With GGA-PBE, we obtain for a (110) slab of zircon-type ScPO4 (space group I41/amd) (7.1 Å film) an ionization potential of 7.79 eV.
Calculations on TaSnSe4 (space group P2/m) with LDA yield a N(EF) of 0.509 states/eV per atom.
With SCAN, we obtain for Mo at a substitutional site (Mo_V) in bcc V (1 in 32) (remark: doubtful: it includes the strain energy of another functional's geometry) a substitutional energy of -0.42 eV.
With PET-OMAD-S (machine-learned potential), we obtain for a (100) slab of NbTa (space group Cmmm) (8.2 Å film) a γ_surf of 2.56 J/m².
With LDA, we obtain for Cd2HgS2Se (space group Cm) an E_f of -0.50 eV per atom.
With GGA-PBE, we obtain for bromargyrite (AgBr) a static dielectric constant κ of 17.1. Measurements on it find a static permittivity of 12.4 (bromirite).
With HSE06@PBE, we obtain for a (110) slab of Ba3ZnP2S (space group P4/mmm) (16.5 Å film) an electron affinity of 2.77 eV.
Calculations on Hf2Si2SeS (space group P4mm) with GGA-PBE yield a unit-cell parameter a of 3.552 Å and a cell length c of 8.365 Å.
Calculations on the (010) surface of ZnTiMoO6 (space group Cm) (3.7 Å film) with LDA yield an ionization potential of 7.60 eV.
Calculations on InAlSn4P2 (space group P-6m2) with GGA-PBEsol yield a unit-cell parameter a of 3.796 Å, a cell length c of 14.99 Å, a theoretical density of 6.024 g/cm³, an average nearest-neighbor distance of 2.803 Å and an Al–neighbour distance averaged over the 6 closest atoms of 2.905 Å.
Calculations on the (010) surface of TiSiN2O (space group Cc) (5.8 Å film) with r²SCAN yield an electron affinity of 3.09 eV.
Calculations on a (11-20) slab of NaBiS2 (space group R-3m) (4.1 Å film) with HSE yield a calculated E_gap of 3.06 eV. In experiments on NaBiS2 (alloy, Fm-3m), the band gap is 1.4 eV (nanostructure, optical absorption).
Calculations on a neutral vacancy on the S sublattice (V_S) (site 2 of 2) in Mo2S2SeTe (space group P3m1) (24-atom cell) with HSE (remark: doubtful: the moment doesn't fit the electron count, so bands are partly filled on this k-mesh) yield a calculated ε(lowest unoccupied) − ε(highest occupied) of 0.000 eV, a total magnetic moment per cell of 0.501 μ_B and a largest local magnetic moment (spin contribution) of 0.155 μ_B.
With GGA-PBE, we obtain for a (11-20) slab of WCo (space group P-6m2) (8.1 Å film) (remark: doubtful) a γ_surf of 2.65 J/m².
Calculations on SrPbHfTiO6 (space group I-4) with r²SCAN yield an average volume per atom of 12.9 Å³ per atom.
Calculations on the (110) surface of Rb2BrI (space group P4/mmm) (17.7 Å film) with WC yield a calculated direct band gap of 4.029 eV.